Li3NbO4 (Imm2) by r2SCAN meta-GGA -> me* 0.70 m0
ZrCuAg2 (I4/mmm, #139) by HSE06 hybrid DFT -> electronic density of states near the Fermi level (within about 0.2 eV) 0.440 states/eV per atom, mean magnitude of the group velocity on the Fermi surface 4.959 10⁵ m/s
ordered Al0.5In0.25Ga0.25Te0.5Se0.25S0.25 (Cm, #8) by HSE06+D3(BJ) (remark: doubtful) -> me* 0.39 m0
tetragonal germanium(IV) oxide by r²SCAN+D3(BJ)-ATM -> εs 13; vs experiment: static permittivity 14.5 (single crystal, in the basal plane, infrared reflectance)
In4S5Te (C2/m) by HSE06 hybrid DFT -> calculated band gap Eg 0.2 eV
ordered Sr0.75Ca0.25Br2 (I4/mmm, #139), uniaxially strained by +3% along [001], zero transverse strain by PET-MAD-S 1.6 (machine-learned potential) (remark: without LO-TO splitting) -> top zone-centre optical mode 161 cm^-1
Mn3Pb (Cmcm, #63) by SevenNet-0 (machine-learned potential) -> E_f 0.4 eV atom⁻¹
VGa (P21/m, #11) by r2SCAN meta-GGA -> mass per unit volume 7.254 g/cc, average nearest-neighbour interatomic distance 2.511 Å, average distance between V and its 11 nearest neighbours 2.687 Å